First-principles data

| compound | space group | case | functional | result | measured |
|---|---|---|---|---|---|
| Al2CuO4 spinel | - | pressurized to 6 GPa | r²SCAN | lattice parameter a 7.999 Å; density 4.712 g/cc; average nearest-neighbor distance 1.898 Å; minimum first-shell distance around O 1.893 Å; maximum first-shell bond length around oxygen 1.929 Å; dilatation ΔV/V -2.677 % | Al2CuO4 (H1_1 (spinel type), Fd-3m) at ambient pressure: a = 8.09 Å (diffraction); Al2CuO4 (spinel, Fd-3m) at ambient pressure: density 4.55 g/cm³ (X-ray density) |
| Al10TiW | P312, No. 149 | biaxial ε∥ = +0.5%, (0001) plane | GGA-PBEsol | lattice parameter a 4.927 Å; unit cell dimension c 8.934 Å; density 4.435 g/cc; average nearest-neighbor distance 2.757 Å; minimum first-shell distance around Ti 2.789 Å; maximum first-shell bond length around titanium 2.844 Å | - |
| C6H13ClN2 | Cmc2_1, No. 36 | pressurized to 3 GPa | r²SCAN+D3(BJ) | lattice parameter a 6.661 Å; unit-cell edge length b 9.917 Å; unit cell dimension c 9.284 Å; density 1.610 g/cc; average nearest-neighbor distance 1.140 Å; minimum first-shell distance around H 1.052 Å | C6H13ClN2 (Cmc21): a = 7.368, b = 10.076, c = 10.227 Å (295 K, diffraction, on the paper's own axes) |
| Al3Ga3S6Se2Te | Cm, No. 8 | biaxial ε∥ = +2%, (001) plane | HSE06 | lattice parameter a 13.18 Å; unit-cell edge length b 11.37 Å; unit cell dimension c 5.390 Å; density 3.481 g/cc; average nearest-neighbor distance 2.328 Å; minimum first-shell distance around Te 2.522 Å | - |
| Ti3NbAl8 | Cm | - | r²SCAN | lattice parameter a 7.818 Å; unit-cell edge length b 7.969 Å; unit cell dimension c 6.381 Å; density 3.970 g/cc; average nearest-neighbor distance 2.714 Å; conventional unit cell angle β 107.8 ° | - |
| AlGa7Se5Te3 | P3m1, No. 156 | pressurized to 4 GPa | HSE06+D3 | lattice parameter a 3.793 Å; unit cell dimension c 31.10 Å; density 5.539 g/cc; average nearest-neighbor distance 2.456 Å; minimum first-shell distance around Se 2.439 Å; maximum first-shell bond length around selenium 2.461 Å | - |
| N5Nb4Ti | C2/m, No. 12 | pressurized to 3 GPa | r²SCAN | lattice parameter a 10.32 Å; unit-cell edge length b 3.036 Å; unit cell dimension c 7.637 Å; density 7.795 g/cc; average nearest-neighbor distance 2.145 Å; minimum first-shell distance around Ti 2.085 Å | - |
| C2Ge3Si3 | Pmm2, No. 25 | uniaxial strain ∥ [001]: -3.6% | r²SCAN | lattice parameter a 3.557 Å; unit-cell edge length b 3.602 Å; unit cell dimension c 9.739 Å; density 4.340 g/cc; average nearest-neighbor distance 2.127 Å; minimum first-shell distance around Si 2.018 Å | - |